According to rSCAN, trigonal CuBiS<sub>2</sub> (space group P3m1, #156) has a density of electronic states g(E) within roughly 0.2 eV on either side of the Fermi level of 0.535 states/eV per atom and an average v<sub>F</sub> of 3.875 10⁵ m/s. According to DFT (PBEsol), orthorhombic TiMoAl<sub>6</sub> (space group Cmmm, #65) has a density of electronic states g(E) within roughly 0.2 eV on either side of the Fermi level of 0.260 states/eV per atom. According to AM05, Au (space group Im-3m) (remark: doubtful) has a density of electronic states g(E) within roughly 0.2 eV on either side of the Fermi level of 0.276 states/eV per atom. According to DFT (PBEsol), orthorhombic Ni<sub>2</sub>CuSn (space group Ama2, #40) (-0.5% equibiaxial strain in (001)) has a density of electronic states g(E) within roughly 0.2 eV on either side of the Fermi level of 0.575 states/eV per atom, a ΔE vs. the undeformed cell of 0.453 meV per atom and an average in-plane normal stress (+ tensile, − compressive) of -1.276 GPa. At the LAK level, tetragonal FePt<sub>3</sub> (space group P4/mmm, #123) (biaxially strained by +2.25% in the (001) plane, cell otherwise fixed) shows a magnetic moment of 0.00 Bohr magnetons per atom. In the lab, unstrained Fe0.25Pt0.75 (alloy, Fm-3m) shows a saturation moment per atom of 0.94 μB (4.2 K, magnetization). According to GFN1-xTB (tight binding), monoclinic In<sub>4</sub>Al<sub>4</sub>NP<sub>7</sub> (space group Cm, #8) has a bulk modulus of 68 GPa. According to PBE+D3(BJ), tetragonal Li<sub>4</sub>BaN<sub>2</sub> (space group I4<sub>1</sub>/amd, #141) (biaxially strained by +1% in the (110) plane, cell otherwise fixed) has a ΔE vs. the undeformed cell of 1.229 meV per atom and an average in-plane normal stress (+ tensile, − compressive) of 1.248 GPa. At the r2SCAN meta-GGA level, rhombohedral CsNbO<sub>3</sub> (space group R3m, #160) shows a m<sub>e</sub>* of 1.61 m0. According to DFT (PBEsol), orthorhombic Ga<sub>2</sub>AlP<sub>3</sub> (space group Cmc2<sub>1</sub>, #36) (Cmc21-type order, 56% pairs of dissimilar atoms) has a calculated minimum direct band gap of 1.493 eV. At the optB88-vdW level, orthorhombic TaTiSi<sub>4</sub> (space group F222, #22) (remark: doubtful: it includes the strain energy of another functional's geometry) shows a formation enthalpy of -0.38 eV atom⁻¹. At the PBEsol+U level, rhombohedral VO (space group R-3m, #166) (under uniaxial strain of +0.5% in the [0001] direction) shows a maximum site-projected spin moment of 2.535 μ_B. According to DFT (PBEsol), ScCo6InN2 (space group P4/mmm) (-1% biaxial strain in the (001) plane) has a density of electronic states g(E) within roughly 0.2 eV on either side of the Fermi level of 0.672 states/eV per atom, a near-E<sub>F</sub> spin polarization of -18.62 %, a maximum site-projected spin moment of 0.879 μ_B, a ΔE vs. the undeformed cell of 3.037 meV per atom and an average in-plane normal stress (+ tensile, − compressive) of -4.200 GPa. According to WC, trigonal Ba<sub>2</sub>PbTi<sub>3</sub>O<sub>9</sub> (space group P-3m1, #164) has a calculated E<sub>gap</sub> of 1.81 eV. At the DFT (PBEsol) level, orthorhombic TiGeSi (space group F222, #22) (+1% equibiaxial strain in (001)) shows an a-axis lattice constant of 4.926 angstrom, a unit cell dimension b of 8.446 angstrom, a c-axis lattice parameter of 8.587 angstrom, a mass per unit volume of 5.525 g/cm3, a mean nearest-neighbour (NN) spacing of 2.572 angstrom and a smallest first-neighbour distance of silicon of 2.570 angstrom. According to LAK, orthorhombic W<sub>4</sub>Mo<sub>3</sub> (space group Fmmm, #69) has a density of electronic states g(E) within roughly 0.2 eV on either side of the Fermi level of 0.439 states/eV per atom. According to r2SCAN+D3(BJ), orthorhombic WMo<sub>3</sub>S<sub>6</sub>Se<sub>2</sub> (space group Pmm2, #25) (+1.2% shear, axes [100] and [001]) has a ΔE vs. the undeformed cell of 0.705 meV per atom and a shear stress component of 1.019 GPa. At the PET-MAD-S 1.6+D3(BJ) (machine-learned potential) level, Hf2ZrSiSe8 (space group Amm2) (at 1.5 GPa) shows an average volume per atom of 24.2 Å³ per atom. At the PET-MAD-S 1.6 (machine-learned potential) level, tetragonal MgZnSnSe<sub>4</sub> (space group I-4, #82) shows a second-order elastic constant C<sub>44</sub> of 27.39 GPa, a Poisson's ratio (Hill) of 0.266, a speed of sound (longitudinal, polycrystalline) of 3.481 km s⁻¹, a S-wave velocity of the polycrystalline material of 1.966 km s⁻¹ and an elastic Debye temperature θ<sub>D</sub> of 216.4 K. At the r2SCAN meta-GGA level, monoclinic Pb<sub>3</sub>Se<sub>2</sub>Te (space group C2/m, #12) (C2/m site ordering) shows an average volume per atom of 31.2 Å³ per atom. At the rev-vdW-DF2 level, tetragonal CrS<sub>2</sub> (space group I-42d, #122) (remark: doubtful: the cells may be in different spin or electronic states, so their differences needn't come from the stated change) shows a formation enthalpy of -0.45 eV atom⁻¹. According to PET-OMat-S (machine-learned potential), rhombohedral Hf<sub>2</sub>Ta<sub>3</sub>C<sub>5</sub> (space group R-3m, #166) (under uniaxial strain of -0.5% in the [1-100] direction) has an average volume per atom of 11.7 Å³ per atom. According to SCAN, monoclinic TiMnPb<sub>2</sub>Si<sub>2</sub> (space group C2/m, #12) has a density of electronic states g(E) within roughly 0.2 eV on either side of the Fermi level of 0.524 states/eV per atom, a near-E<sub>F</sub> spin polarization of -20.19 % and a maximum site-projected spin moment of 4.019 μ_B. At the DFT (PBEsol) level, pyrite-type MgTe2 (space group Pa-3) shows an a-axis lattice constant of 7.000 angstrom, a mass per unit volume of 5.414 g/cm3, a mean nearest-neighbour (NN) spacing of 2.822 angstrom, a smallest first-neighbour distance of magnesium of 2.927 angstrom and a longest Mg bond length in the first coordination shell of 2.927 angstrom. In experiments on it, a = 7.025 Å (diffraction). According to DFT (PBEsol), monoclinic GeSi<sub>7</sub> (space group C2/m, #12) (-0.75% equibiaxial strain in (010)) has an average volume per atom of 20.2 Å³ per atom. According to r2SCAN meta-GGA, In2GaSb3 (space group Cc) (-0.5% biaxial strain in the (010) plane) has an a-axis lattice constant of 13.50 angstrom, a unit cell dimension b of 7.857 angstrom, a c-axis lattice parameter of 8.654 angstrom, a mass per unit volume of 5.619 g/cm3, a mean nearest-neighbour (NN) spacing of 2.709 angstrom and a smallest first-neighbour distance of antimony of 2.646 angstrom. According to DFT (PBEsol), rhombohedral Sc<sub>2</sub>O<sub>3</sub> (space group R-3c, #167) has a static ε<sub>r</sub> of 20.4. Experimentally, Sc2O3 (Ia-3) has a static permittivity of 14.5. According to DFT (PBEsol), hexagonal V<sub>3</sub>Pb (space group P6<sub>3</sub>/mmc, #194) (biaxially strained by +1% in the (0001) plane, cell otherwise fixed) has a calculated E<sub>gap</sub> of 0.00 eV. As measured, unstrained V3Pb (A15, Pm-3n) has a band gap of 0 eV (a metal, no gap). At the DFT (PBE) level, rhombohedral Li<sub>3</sub>Al<sub>2</sub> (space group R-3m, #166) (+2% equibiaxial strain in (0001)) shows a density of electronic states g(E) within roughly 0.2 eV on either side of the Fermi level of 0.204 states/eV per atom, a ΔE vs. the undeformed cell of 5.265 meV per atom and an average in-plane normal stress (+ tensile, − compressive) of 2.465 GPa. According to DFT (PBE), monoclinic NiPS<sub>3</sub> (space group C2/m, #12) (under uniaxial strain of +3% in the [100] direction) (remark: not the ground state) has a magnetic moment of 0.38 Bohr magnetons per atom. At the DFT-LDA level, Nb2CoNiSi2 (space group R-3m) (on the lattice of W2CoNiSi2) shows a density of electronic states g(E) within roughly 0.2 eV on either side of the Fermi level of 0.939 states/eV per atom. At the DFT (PBEsol) level, a 2D form of Sn<sub>2</sub>Ge<sub>2</sub>P<sub>2</sub>IBr (biaxial strain ε<sub>∥</sub> = +0.75%) (remark: doubtful: the k-points may have missed a band edge, or a crossing of bands) shows a m<sub>e</sub>* of 0.31 m0. According to PBE+D4, trigonal CaMg<sub>2</sub>As<sub>2</sub> (space group P-3m1, #164) (+1.6% equibiaxial strain in (0001)) (remark: doubtful: the cell isn't fully relaxed) has a ΔE vs. the undeformed cell of 4.703 meV per atom and an average in-plane normal stress (+ tensile, − compressive) of 1.887 GPa.